{"compound": "TiO2(B)", "space_group": "C2/m", "system": "+2.4% biaxial strain in the (010) plane", "method": "GFN1-xTB (tight binding)", "average volume per atom [A^3/atom]": 11, "measured": "unstrained TiO2 (P42/mnm): volume = 10.41 Å³/atom (diffraction)"}